Calculated properties

Formula	Space group	Case	measured	Method	Remark	Result
P2Se5	P21/c	(110) surface	-	r2SCAN+rVV10	-	surface energy per unit area 0.2 J/m²
LaCuO₃	R3̄c, #167	-	-	PBEsol	-	magnetic moment 0.0 μB per atom
Ca3SbN	Pm-3m	-	-	derived from AMSET without the carriers' screening of phonons (r2SCAN's bands fitted to HSE06's, with spin-orbit coupling), and from the phonons' Boltzmann equation (r2SCAN)	-	dimensionless figure of merit at 600 K, optimized over hole concentration, with the phonon thermal conductivity scaled from 300 K 0.098
NaAuSe2	P21/c	-	volume = 23.74 Å³/atom (diffraction)	r2SCAN	-	mean atomic volume 24 A^3/atom
In₃Se₄	R3̄m, #166	-	-	r2SCAN, for the best-conducting or the mean polarisation	-	photon energy for an interband contribution of 1 to the imaginary permittivity (light polarized along the best-conducting direction or polarization-averaged) 1.04 eV
LiV₄O₁₀	P1, #1	-	-	Boltzmann equation in r2SCAN+U	without scattering by spins	lattice thermal conductivity anisotropy κ_max/κ_min at 300 K (r2SCAN+U) 3.16; r2SCAN+U phonon thermal conductivity at 300 K in the direction of poorest heat conduction 0.72 W/(m·K); r2SCAN+U BTE lattice thermal conductivity κ_lat at 300 K, averaged over x, y and z 1.58 W/(m·K)
germanium ditelluride (GeTe₂)	P3̄m1, #164	-	-	G0W0 from r2SCAN	-	G0W0 electron lifetime at 2 eV 12.3 fs; mean free path for inelastic scattering of 2 eV electrons at the G0W0 level 9.9 nm; mean free path for inelastic scattering of 5 eV electrons at the G0W0 level 2.2 nm; τ_h at 2 eV (G₀W₀) 4.3 fs; G0W0 hole inelastic mean free path at 2 eV 4.7 nm
ordered Mg₀.₄Cd₀.₂Zn₀.₄Se	Imm2, #44	-	-	r2SCAN	-	high-frequency dielectric constant ε_∞ (r2SCAN) 5.43
Zn₃BeS₄	I4̄2m, #121	bands: hse06, direction: fastest, kelvin: 300, field: 100, length: 50	-	ensemble Monte Carlo (on r2SCAN's valleys corrected by HSE06)	-	MC-simulated electron mobility μ_n along the applied field 400 cm2/V·s
Li₁₁Mn₁₃O₃₂	C2/m, #12	-	-	r2SCAN+U	-	theoretical density 4.03 g/cc; energy relative to the most stable decomposition products 24 meV/atom; density of states at the Fermi energy 0.17 per eV per atom
BaHo₂NiO₅	Immm, #71	-	volume = 13.48 Å³/atom (diffraction)	r2SCAN+U	-	mean atomic volume 14 A^3/atom
Sc₃OsC₄	Immm, #71	-	-	r2SCAN, from the Fermi surface	-	⟨ħω_p⟩ 3.55 eV
NiAs-type IrSn	-	-	-	r2SCAN, from the optical spectrum	-	plasma frequency ω_p of the free electrons 6.45 eV
InBi	F-43m	-	-	PBEsol	-	compression modulus 36 GPa
CdAlSbSe	R3m, #160	-	-	a fit to the RPA's screening (on r2SCAN's bands)	-	inverse range of the dielectric screening 1.14 Å⁻¹
wurtz-kesterite Li₂ZnSnS₄(032) slab	-	-	-	r2SCAN	-	surface energy per unit area 0.5 J/m²
Ag5Au4Sn	P-1	-	-	r2SCAN	-	G 23 GPa; E 64 GPa
Ba4Ga3Si	Pmm2	-	-	r2SCAN	-	magnetic moment 0.0 μB per atom
TlAgCdTe₃	Cm, #8	temperature: 300	-	Boltzmann equation in PET-OMat, on a structure that the potential relaxed and DFT didn't	without scattering by electrons	lattice contribution to the thermal conductivity along b at 300 K (Boltzmann transport, ML interatomic potential) 1.86 W/(m·K); c-axis κ_lat at 300 K from Boltzmann transport with a machine-learned force field 1.67 W/(m·K)
InSbTe3	R3m	-	-	HSEsol	-	calculated minimum direct band gap 1.24 eV; calculated band gap in the presence of spin-orbit coupling 0.56 eV; theoretical density 6.01 g/cc; energy relative to the most stable decomposition products 43 meV/atom
Na2SiO3	Cmc21	-	volume = 12.58 Å³/atom (diffraction)	r2SCAN+rVV10	-	mean atomic volume 13 A^3/atom
ordered In₀.₇₅Ga₀.₂₅P	P4̄3m, #215	-	-	G0W0 from r2SCAN (with r2SCAN's spin-orbit coupling added)	-	calculated G0W0+SOC direct band gap 1.65 eV; calculated difference between the direct and fundamental band gaps (G0W0+SOC) 0.00 eV
rocksalt yttrium arsenide	Fm3̄m, #225	-	-	PBEsol	-	phonon-limited resistivity along the most conductive direction at 300 K 20.85 μΩ cm; ratio of the largest to the smallest principal resistivity 1.00; Ziman resistivity ρ_e-ph at T = 77 K 2.58 μΩ cm; phonon-limited TCR at 300 K 0.373 % per K; Drude scattering time τ at 300 K 36.1 fs; Drude plasma frequency ω_p from PBEsol 2.55 eV
Tl₂HgSnSe₄	I4̄2m, #121	-	-	r2SCAN+rVV10	-	G 15 GPa; E 38 GPa
Na3Ag4Sb4	Immm	(013) surface	-	r2SCAN+rVV10	-	surface energy per unit area 0.6 J/m²
ZnIn₂SnP₄	I4̄2m, #121	-	-	r2SCAN+rVV10	-	formation energy per atom -0.3 eV/atom
In₂TeS₂	I4₁md, #109	-	-	AMSET without the carriers' screening of phonons (r2SCAN's bands fitted to HSE06's, with spin-orbit coupling)	-	μ_p at 900 K from AMSET 0.0 cm2/V·s; maximum p-type power factor at 900 K from AMSET 1.2 μW/(cm K²); Seebeck coefficient calculated with AMSET at 900 K and a hole concentration of 10¹⁹ cm⁻³ 574 uV/K; figure of merit zT at 900 K and optimal hole doping, using an assumed value of κ_l 0.11; hole mobility μ_h at 900 K along the second-highest-mobility axis (AMSET) 0.0 cm2/V·s; Fröhlich scattering rate for holes in the pristine material at 900 K 694.6 per ps
magnesium zirconate (MgZrO₃)	R3c, #161	-	-	HSE06	-	calculated minimum direct band gap 6.46 eV; calculated band gap in the presence of spin-orbit coupling 6.44 eV
Ti₅Sn₂	C2/m, #12	-	-	PBEsol	-	formation energy per atom -0.3 eV/atom
V₃GaC₂	P6₃/mmc, #194	-	-	linear response in r2SCAN	-	dimensionless e-ph coupling constant 0.35
Zn2SnSe4	I-42m	-	-	DD-RSH-CAM with spin-orbit coupling	-	calculated energy band gap 2.3 eV
Mg₂GaPN₄	Pc, #7	temperature: 600, bands: hse06, carriers: electrons, doping: 19	-	perturbation theory (r2SCAN)	-	electronic relative permittivity ε_el provided to AMSET 4.3